Computed values

GAM predicts that monoclinic V2Ta3Si4 in #14 has a D(E) averaged from about 0.4 eV below to about 0.4 eV above E_F of 0.641 states/eV per atom.
revTPSS gives Zr2Ti2CN3 in R3m (-1.2% uniaxial strain along [0001]) a D(E) averaged from about 0.2 eV below to about 0.2 eV above E_F of 0.348 states/eV per atom.
r2SCAN meta-GGA predicts that monoclinic ordered GaAsSe1.5Te1.5 in #10 (-0.5% uniaxial strain along [010]) has a maximum first-shell bond length around tellurium of 2.903 angstrom and an average Poisson strain of 0.257 %.
vdW-DF2 predicts that orthorhombic CaCuO2 in #65 (at 16 GPa) has a D(E) averaged from about 0.2 eV below to about 0.2 eV above E_F of 0.264 states/eV per atom.
mBEEF gives orthorhombic ordered In0.5Ga0.5As in #65 (on the lattice of InGaSb2) (remark: doubtful: a control may not isolate what it is meant to, or may not be quite as described) a D(E) averaged from about 0.2 eV below to about 0.2 eV above E_F of 0.547 states/eV per atom.
r2SCAN meta-GGA predicts that trigonal MoRuIrO6 in #164 (P-3m1 order with 0% unlike pairs) has a net spin moment of 0.21 μB/atom.
optB88-vdW predicts that orthorhombic Nb5Sn in #65 has a formation energy per atom of -0.01 eV/atom.
DFT (PBEsol) predicts that trigonal Fe2Co3Ge in #164 (remark: doubtful: two programs disagree under PBEsol) has an optical reflectivity at a wavelength of 589 nm of 55.45 %, a real refractive index (589 nm) of 3.227, a k at 589 nm of 3.333 and a k at 193 nm of 1.785.
optB88-vdW predicts that fluorite-type PtSn2 in Fm-3m has a volume of 23.5 Å³ per atom. Measurements on it find a volume of 22.19 Å³/atom (diffraction).
HSE06 hybrid DFT predicts that Fe2CuAlC in P4/mmm (remark: doubtful) has a volume of 11.6 Å³ per atom.
rev-vdW-DF2 predicts that monoclinic Sb2STe2 in #10 (remark: without LO-TO splitting) has a highest phonon wavenumber at q = 0 (without LO–TO splitting) of 218 cm⁻¹.
r2SCAN+rVV10 predicts that beta-SnS in Cmcm (+1.6% uniaxial strain along [010]) has a volume of 24.2 Å³ per atom. In experiments on unstrained SnS (Pnma), the volume is 24.31 Å³/atom (diffraction).
r2SCAN meta-GGA predicts that hexagonal Cu10AlCo in #189 has a net spin moment of 0.17 μB/atom.
DFT-LDA gives trigonal W2TiS2Se4 in #156 a D(E) averaged from about 0.2 eV below to about 0.2 eV above E_F of 0.263 states/eV per atom.
r2SCAN+D3(BJ) predicts that C4H11NO2Te in Pmn21 (remark: without LO-TO splitting) has a highest phonon wavenumber at q = 0 (without LO–TO splitting) of 3319 cm⁻¹.
PBEsol+DMFT predicts that monoclinic Nd2MnIr2 in #12 has a highest long-lived on-site d-electron moment in the paramagnetic (PM) phase of 3.490 μ_B and a largest instantaneous d-shell moment m_inst of 3.663 μ_B.